Simulation summary

| crystal | symmetry | case | experiment | theory | remark | result |
|---|---|---|---|---|---|---|
| MgZn3O4 (magnesium zinc oxide) | I-42m | - | Mg0.25Zn0.75O (alloy, wurtzite, P63mc): band gap 3.8 eV (film, 300 K, optical absorption) | HSE06@PBE | - | computed bandgap energy 2.99 eV |
| L12 PtFe3 | Pm-3m | - | saturation moment per atom 2.2 μB (Cu3Au (L1_2) type, ordered, extrapolated to 0 K, magnetization) | DFT-PBE | - | magnetization M 2.10 Bohr magnetons per atom |
| ZnBi2TiO6 (zinc bismuth titanium oxide) | P4/mmm | - | - | DFT-r2SCAN | doubtful: it includes the strain energy of another functional's geometry | total energy with respect to the P4mm structure 212.3 meV atom⁻¹ |
| InAlAsSb | Pmm2 | - | - | SCAN | - | volume 28.5 Å3/atom |
| stibiocolumbite (SbNbO4) | - | biaxial ε∥ = +1%, (001) plane | - | MACE-MPA-0 (machine-learned potential) | doubtful | strain energy per atom 1.205 meV atom⁻¹; mean in-plane stress σ∥ (positive = tensile) 1.425 GPa |
| CsCl-type CoTi | - | - | formation enthalpy -82.6 kJ/mol, or -0.428 eV/atom (298 K, direct synthesis calorimetry) | PET-OMat-S (machine-learned potential) | - | formation energy -0.40 eV per atom |
| K2WO4 | C2/m | at 3 GPa | - | DFT-PBEsol | - | longest O–neighbour distance in the first coordination sphere 1.796 Å; volumetric change -8.011 % |
| D022 TaAl3 | I4/mmm | - | - | DFT (LDA) | - | DOS near EF (about ±0.2 eV) 0.145 states/eV per atom |
| In5SbSe9 | - | freestanding sheet | - | DFT-PBEsol | - | orientationally averaged effective hole mass (harmonic average) 0.427 m₀ |
| ZrSiO4 | P-6m2 | - | - | DFT-PBEsol | - | electron effective mass 0.67 m₀ |
| CrFeO3 (chromium iron oxide) | R3c | +2% (0001) biaxial strain, out-of-plane dimension fixed | unstrained CrFeO3 (alloy, R-3c): band gap 1.67 eV (diffuse reflectance at room temperature) | DFT-PBE | - | computed bandgap energy 0.58 eV |
| HfVN2 (hafnium vanadium nitride) | P-6m2 | - | - | SevenNet-l3i5 (machine-learned potential) | - | GH 119.3 GPa; VRH Young's modulus 313.0 GPa; C11 415.5 GPa; C12 181.7 GPa; C13 185.7 GPa; C33 582.1 GPa |
| Ge4Si | Imma | biaxial ε∥ = +3%, (001) plane | - | PET-OMat-S (machine-learned potential) | - | strain energy per atom 13.96 meV atom⁻¹; mean in-plane stress σ∥ (positive = tensile) 3.081 GPa |
| WTe2 | - | sheet | - | DFT-PBEsol | - | IP 4.75 eV |
| rock salt VN | Fm-3m | fixed TiN cell | VN (Fm-3m): C11 533 GPa (film, line-focus acoustic microscopy), C12 135 GPa (film, line-focus acoustic microscopy); unstrained VN (NaCl type, Fm-3m): shear modulus 142 GPa; unstrained VN (cubic, Fm-3m): Young's modulus 380 GPa (298 K) | DFT-PBEsol | - | DOS near EF (about ±0.2 eV) 0.956 states/eV per atom; average band velocity magnitude at EF 3.960 10⁵ m/s; GH 130.0 GPa; VRH Young's modulus 326.9 GPa; C11 420.1 GPa; C12 126.1 GPa |
| BaCaSn2O6 | P4/mmm | - | - | DFT-PBEsol | - | formation energy -2.24 eV per atom |
| SrLuAl4Ge4 | P2/m | +1.6% biaxial strain in the (001) plane | - | DFT-PBE | doubtful | strain energy per atom 4.036 meV atom⁻¹ |
| GaAs (gallium arsenide) | P6_3/mmc | pressurized to 1.5 GPa | GaAs (F-43m) at ambient pressure: volume 22.59 Å³/atom (diffraction) | DFT (LDA) | - | volume 22.1 Å3/atom |
| PbSi4CGe4 | Imm2 | - | - | PET-MAD-S 1.6 (machine-learned potential) | - | volume 20.6 Å3/atom |
| Na2TaNbO6 (sodium tantalum niobium oxide) | R3 | biaxial ε∥ = -0.75%, (0001) plane | - | PET-OMat-S (machine-learned potential) | without LO-TO splitting | highest-frequency Γ mode without LO–TO splitting 768 cm⁻¹ |
| Sr2HfZrO6 | P4/mmm | - | - | r2SCAN+rVV10 | doubtful: it includes the strain energy of another functional's geometry | formation energy -3.63 eV per atom |
| zinc blende SiGe | - | pressurized to 4 GPa | Si0.5Ge0.5 (diamond-type random alloy, Fd-3m): highest zone-centre phonon 490 cm⁻¹ (film, 300 K, Raman scattering) | DFT-PBEsol | without LO-TO splitting | highest-frequency Γ mode without LO–TO splitting 428 cm⁻¹ |
| AuAg2Sb2 (gold silver antimonide) | P-3m1 | pressurized to 2 GPa | - | DFT-PBE | - | a-axis length 3.203 Å; unit-cell edge length c 24.14 Å; crystal density 10.16 g/cc; nearest-neighbor distance averaged over all atoms 2.950 Å; avg. 1NN shell distance (Ag site) 3.068 Å |
| Fe4GeSi3 | R3 | - | - | DFT-PBEsol | without LO-TO splitting | highest-frequency Γ mode without LO–TO splitting 463 cm⁻¹ |